Computed values

Within GGA-PBEsol, Cs2PdAs2 (Cmcm) is found to have a V/N of 32.9 Å³/atom.
NbReS2Se2 (P-6m2) was studied in rev-vdW-DF2, where its V/N equals 19.8 Å³/atom.
C11b TaNi2 ((100)-plane biaxial strain: +2.25%) was studied in GGA-PBE, where its V/N equals 13.4 Å³/atom. When unstrained TaNi2 (I4/mmm) is measured, the volume is 13.23 Å³/atom (diffraction).
PbCdGeS4 (I-4) was studied in GGA-PBEsol, where its V/N equals 27.2 Å³/atom.
Within CHGNet 0.3.0 (machine-learned potential), CaCoNiP2 (I-4m2) (+2.4% uniaxial strain along [001]) is found to have a V/N of 14.2 Å³/atom.
GaAl (R-3m) was studied in PET-OMAD-S (machine-learned potential), where its V/N equals 16.7 Å³/atom.
sc As was studied in LDA, where its V/N equals 19.2 Å³/atom. In the lab, As (R-3m) shows a volume of 21.53 Å³/atom (diffraction).
Within MACE-MPA-0 (machine-learned potential), θ-Al2Cu is found to have a V/N of 14.9 Å³/atom. When it is measured, the volume is 14.96 Å³/atom (diffraction).